Calculations on Sn3Te (No. 123) with r2SCAN+rVV10 yield a bulk modulus of 52 GPa.

Calculations on ZrFeGe2 (Cmce) with DFT-r2SCAN yield a formation energy of -0.47 eV/atom.

Calculations on Ag5In3 (C2/c) with DFT-r2SCAN yield a magnetic moment of 0.00 μB/atom.

With DFT-r2SCAN, we obtain for Ti3Ra4O10 (No. 42) a magnetic moment of 0.00 μB/atom.

Calculations on La5Sb4S(310) surface (No. 87) with r2SCAN+rVV10 yield a work function of 3.39 eV.

Calculations on MnDyGe (No. 62) with DFT-r2SCAN yield a bulk modulus of 83 GPa.

Calculations on SrLi2Se2 (No. 164) with r2SCAN+rVV10 yield a formation energy of -1.79 eV/atom.

With DFT-r2SCAN, we obtain for Y3TaN4 (Cmmm) a density of 7.90 g/cm³, an energy above competing phases of 69 meV/atom, a cohesive energy of 6.67 eV/atom and a states at Fermi level of 0.21 per eV per atom.

Calculations on YCu6In6 (Immm) with DFT-r2SCAN yield a density of 8.50 g/cm³, an energy above competing phases of -3 meV/atom, a cohesive energy of 3.42 eV/atom and a states at Fermi level of 0.22 per eV per atom.

With G0W0 with spin-orbit coupling, we obtain for Ga2TeSe (R3m) a computed band gap of 1.40 eV. In experiments on GaTe0.5Se0.5 (alloy, monoclinic, C2/m), the band gap is 1.8 eV (nanostructure, photoluminescence).

With r2SCAN+U+rVV10, we obtain for VZrO4(010) surface (No. 13) a surface energy of 1.15 J/m2.

Calculations on CrGdTeO6 (No. 163) with DFT-HSE06 yield a computed band gap of 4.53 eV.